First-principles data

Compound; Space group; Method; Modulus of rigidity (G) [GPa]; Young's modulus (Y) [GPa]; measured
Sc9Co4Ga2Ge; P4/mmm; r²SCAN; 51; 127; -
Lu7Pt16Cu8Al; P4/mmm; r²SCAN; 71; 188; -
orthorhombic Y2W3O12; -; r2SCAN+U; 17; 44; -
monoclinic MoO2; -; r²SCAN; 133; 345; -
SiC; Pnma; r²SCAN; 186; 435; "SiC (phase not stated): Young's modulus 450 GPa (bulk form); SiC (α, P63mc): shear modulus 165 GPa"
BaAl4; I4/mmm; r²SCAN; 37; 91; -
SnO2; Pbcn; r2SCAN+rVV10; 97; 249; SnO2 (P42/mnm): shear modulus 101.7 GPa, Young's modulus 262 GPa (single crystal, Voigt-Reuss-Hill average of ultrasonic elastic constants)
LiRe2Al5; P4/mmm; r²SCAN; 79; 200; -
RuSi31; I-43m; r²SCAN; 66; 161; -
ordered ZnSe0.2S0.8; I-4; r2SCAN+rVV10; 34; 89; -
hexagonal-diamond Ge; P63/mmc; r²SCAN; 55; 132; Ge (Fd-3m): shear modulus 55.3 GPa, Young's modulus 130 GPa
MnGeO4; Cmmm; r²SCAN; 139; 352; -